Computed values

PtS (P42/mmc)
functional: PBE
volume: 19.0 A^3/atom
measured: volume = 18.36 Å³/atom (diffraction)

divanadium carbide (P-3m1, #164)
functional: revPBE
volume: 11.0 A^3/atom
measured: V2C (Pbcn): volume = 10.99 Å³/atom (diffraction)

Ga2AlAs3 (I-4m2, #119)
functional: PBEsol
volume: 22.8 A^3/atom

L12 AuCu3 (Pm-3m)
functional: EAM (force field)
volume: 13.2 A^3/atom
measured: volume = 13.08 Å³/atom (diffraction)

2H-elemental silver
functional: LDA
volume: 16.0 A^3/atom
measured: volume = 17.81 Å³/atom (diffraction)

cubic strontium chloride
functional: optB88-vdW
volume: 28.5 A^3/atom
measured: volume = 28.30 Å³/atom (diffraction)

indium(III) phosphide, under an applied pressure of 8 GPa
functional: PBE
volume: 23.8 A^3/atom
measured: InP (F-43m) at ambient pressure: volume = 25.03 Å³/atom (diffraction)

titanium(II) sulfide (P63/mmc, #194)
functional: r²SCAN
volume: 14.9 A^3/atom
measured: volume = 15.18 Å³/atom (diffraction)

cubic boron arsenide (F-43m, #216), uniaxially strained by +2.4% along [001]
functional: GFN1-xTB (tight binding)
volume: 13.2 A^3/atom
measured: unstrained BAs (F-43m): volume = 13.63 Å³/atom (diffraction)

ω-titanium, -1.5% (0001) biaxial strain
functional: MEAM (force field)
volume: 17.4 A^3/atom
measured: unstrained Ti (P63/mmc): volume = 17.66 Å³/atom (diffraction)

potassium tetrabromopalladate (P4/mmm, #123), uniaxially strained by +2% along [001]
functional: SevenNet-l3i5 (machine-learned potential)
volume: 36.6 A^3/atom
measured: unstrained K2PdBr4 (P4/mmm): volume = 33.79 Å³/atom (diffraction)

cristobalite-type boron arsenate (I-4, #82)
functional: MS2
volume: 11.4 A^3/atom
measured: volume = 11.26 Å³/atom (diffraction)

D022-TiGa3 (I4/mmm, #139)
functional: PET-OMat-S (machine-learned potential)
volume: 15.9 A^3/atom
measured: volume = 15.75 Å³/atom (diffraction)

chalcopyrite ZnGeP2 (I-42d)
functional: PET-OMAD-S (machine-learned potential)
volume: 19.7 A^3/atom
measured: volume = 20.05 Å³/atom (diffraction)

YLu2B6 (R-3m)
functional: PBEsol
volume: 11.2 A^3/atom

Ba2NBr (R-3m, #166)
functional: PBEsol
volume: 28.4 A^3/atom